## Ni2GeSi (space group Pmc21)
MACE-MPA-0 (machine-learned potential) results
cell volume per atom: 12.9 Å³ per atom

## Ge4STe3 (space group R3m), +1% biaxial strain in the (0001) plane, other dimensions held
DFT (PBEsol) results
ΔE vs. the undeformed cell: 1.369 meV per atom
mean in-plane normal stress in the tension-positive convention: 1.040 GPa

## orthorhombic Cu2Fe (space group Fmmm, orthorhombic), biaxially strained by +1.5% in the (001) plane
DFT (r2SCAN) results
remark: not the ground state
magnetic moment: 0.00 Bohr magnetons per atom

## tetragonal WMoBa2O8 (space group I-4, tetragonal)
AM05 results
remark: doubtful: it includes the strain energy of another functional's geometry
formation energy per atom: -2.64 eV/atom

## orthorhombic Y4CaSrO8 (space group Amm2, orthorhombic), biaxially strained by +1.2% in the (001) plane
DFT (r2SCAN) results
ΔE vs. the undeformed cell: 2.794 meV per atom
mean in-plane normal stress in the tension-positive convention: 2.757 GPa

## tetragonal Ga2In3As5 (space group P4/mmm, tetragonal), with the lattice vectors of In3Ga2Sb5
hybrid DFT (HSE06) results
remark: doubtful
electronic DOS in a window of about ±0.2 eV centered on the Fermi energy: 0.287 states/eV per atom

## orthorhombic V2O5 (space group Pbam, orthorhombic)
DFT (PBEsol) results
remark: doubtful: it relaxed to a cell whose proportions differ from the given one's by over 8%
cell volume per atom: 13.9 Å³ per atom
expt.: V2O5 (Pmmn): volume 12.80 Å³/atom (292 K, diffraction)

## monoclinic IrPtGeSi (space group Pm, monoclinic), biaxially strained by -0.75% in the (010) plane
DFT (PBEsol) results
cell volume per atom: 15.0 Å³ per atom

## tetragonal SnCuSb2 (space group I-42d, tetragonal), under 4.5 GPa
WC results
theoretical band gap Eg: 0.00 eV

## Nb2IrGe2 (space group P4/mbm)
DFT (r2SCAN) results
theoretical band gap Eg: 0.00 eV

## orthorhombic GaIn4P4Sb (space group Imm2, orthorhombic)
MACE-MPA-0 (machine-learned potential) results
remark: without LO-TO splitting
highest-frequency Γ mode without LO–TO splitting: 317 cm⁻¹

## trigonal TaVSiC3 (space group P3m1, trigonal)
PET-MAD-S 1.6 (machine-learned potential) results
cell volume per atom: 12.0 Å³ per atom